DFT results

TiV2Si6 in C222
functional: PET-OMAD-S (machine-learned potential)
cell volume per atom: 12.9 Å3/atom

hexagonal FeB₃N₄ in P6̄m2, #187, at 1.5 GPa
functional: vdW-DF-cx
computed VBM–CBM gap: 0.00 eV

tetragonal HfZrO₄ (HZO) in P4̄m2, #115, at 4 GPa
functional: DFT (PBEsol)
frequency of the lowest Γ-point optical mode (negative values denote imaginary frequencies): 117.8 cm⁻¹

K2PtC2 in P-3m1
functional: GW (G0W0 from PBE)
computed VBM–CBM gap: 1.34 eV

trigonal AuCuSn₂ in P3̄m1, #164
functional: DFT (PBEsol)
a: 4.232 Å
lattice parameter c: 5.233 Å
crystal density: 10.19 g/cm³
mean NN distance: 2.668 Å
shortest Sn–neighbor distance in the first coordination shell: 2.720 Å
longest Sn–neighbour distance in the first coordination sphere: 2.826 Å
measured: a = 4.26, c = 5.269 Å (single crystal, X-ray diffraction)

hexagonal Zr₄Al₃C₆ in P6₃/mmc, #194, -1.5% [0001] uniaxial strain
functional: r2SCAN meta-GGA
cell volume per atom: 12.2 Å3/atom

orthorhombic BaPb in Cmcm, #63
functional: rSCAN
electronic DOS in a window of about ±0.2 eV centered on the Fermi energy: 0.351 states/eV per atom
avg. Fermi velocity v_F: 3.952 10⁵ m/s

4H-tin disulfide
functional: PBE+D3
bulk modulus: 36 GPa
measured: SnS2 (berndtite, P-3m1): bulk modulus 29 GPa (single crystal, isothermal, linear P-V fit to 5 GPa, static compression)

hexagonal IrPtCu₆ in P6̄m2, #187
functional: DFT (PBE)
formation energy from the elements: 0.02 eV/atom

trigonal In₃GaSe₂S₂ in P3m1, #156
functional: GW (G0W0 from PBE)
computed E_g^dir: 1.296 eV

CaCdF4 in P4/mmm, -0.8% biaxial strain in the (100) plane
functional: HSE06 hybrid DFT
computed E_g^dir: 6.409 eV

cubic MnNi₃ in Pm3̄m, #221, under biaxial strain of +0.8% in the (110) plane
functional: MEAM (force field)
strain energy per atom: 1.348 meV atom⁻¹
half-trace of the in-plane stress tensor (compression negative): 2.374 GPa

orthorhombic Ge₂N₂O in Cmc2₁, #36, using the Ti₂N₂O cell parameters
functional: DFT (PBEsol)
computed E_g^dir: 1.184 eV

CdTe (cadmium telluride), uniaxial strain ∥ [001]: +1%, transverse dimensions constant
functional: GW (G0W0 from PBE)
computed VBM–CBM gap: 1.22 eV
measured: unstrained CdTe (F-43m): band gap 1.56 eV (0 K)

BiSbSe₃, two-dimensional crystal
functional: PBE0@PBE
computed E_g^dir: 2.053 eV

orthorhombic Ti₂TaNi₃Ge₃ in Amm2, #38
functional: PET-OMat-S (machine-learned potential)
cell volume per atom: 14.1 Å3/atom

trigonal W₃TaFe₈ in P3m1, #156
functional: DFT (PBE)
remark: doubtful
magnetic moment: 0.33 μB per atom

trigonal CdSnSeTe in P3m1, #156
functional: PET-OMAD-S (machine-learned potential)
frequency of the lowest Γ-point optical mode (negative values denote imaginary frequencies): 43.11 cm⁻¹

monoclinic Al₅PAs₂Sb₂ in Cm, #8, +1.2% [001] uniaxial strain
functional: r2SCAN meta-GGA
remark: doubtful
electron effective mass: 0.36 m₀

tetragonal NaScO₂ in I4₁/amd, #141, at 3 GPa
functional: DFT (PBEsol)
cell volume per atom: 11.0 Å3/atom
measured: NaScO2 (R-3m) at ambient pressure: volume 11.77 Å³/atom (diffraction)

trigonal TiMoN₂ in P3̄m1, #164
functional: DFT-LDA
remark: doubtful: it includes the strain energy of another functional's geometry
total energy with respect to the P6̄m2 configuration with 12% unlike-atom pairs: -26.59 meV atom⁻¹

tetragonal zircon bismuth vanadate in I4₁/amd, #141, at 3 GPa
functional: PET-OMAD-S (machine-learned potential)
cell volume per atom: 13.9 Å3/atom
measured: BiVO4 (I41/amd) at ambient pressure: volume 14.63 Å³/atom (diffraction)

rhombohedral Ga₂PI in R3m, #160
functional: PBE0@PBE
computed VBM–CBM gap: 1.49 eV

cubic WCo₂Al in Fm3̄m, #225, non-spin-polarized
functional: DFT (PBE)
remark: doubtful
electronic DOS in a window of about ±0.4 eV centered on the Fermi energy: 1.321 states/eV per atom

Ba3SrZr2Sn2O12 in I4mm
functional: r2SCAN meta-GGA
remark: doubtful: it includes the strain energy of another functional's geometry
formation energy from the elements: -3.04 eV/atom

monoclinic In₈TeSSe₆ in Cm, #8, +1.6% biaxial strain parallel to (100), zero out-of-plane strain
functional: r2SCAN meta-GGA
electron effective mass: 0.11 m₀

cubic KTaO₃ (potassium tantalate) in Pm3̄m, #221
functional: revPBE
remark: doubtful
hole conductivity effective mass (directional harmonic mean): 1.516 m₀

hexagonal Ag₂CuSn in P6̄m2, #187
functional: DFT (PBE)
cell volume per atom: 18.9 Å3/atom

monoclinic WMoO₆ in P2₁/m, #11, under biaxial strain of -0.75% in the (001) plane
functional: DFT-LDA
computed E_g^dir: 1.648 eV

hexagonal Mg₂LaTe₃F in P6̄m2, #187, under biaxial strain of +2.4% in the (0001) plane
functional: DFT (PBEsol)
a: 4.324 Å
lattice parameter c: 11.04 Å
crystal density: 5.473 g/cm³
mean NN distance: 2.836 Å
shortest Mg–neighbor distance in the first coordination shell: 2.963 Å
longest Mg–neighbour distance in the first coordination sphere: 3.009 Å

BSb, sheet, +2% biaxial strain in its plane
functional: r2SCAN meta-GGA
ionization potential: 4.76 eV

orthorhombic Pb₂SbNbO₆ in Amm2, #38, +2% biaxial strain parallel to (010), zero out-of-plane strain
functional: DFT (PBE)
computed E_g^dir: 1.941 eV